First-principles data

With r²SCAN, we obtain for Hg (space group P6/mmm) a mean atomic volume of 27.1 A^3/atom. In experiments on Hg (P21/c), the volume is 45.13 Å³/atom (diffraction).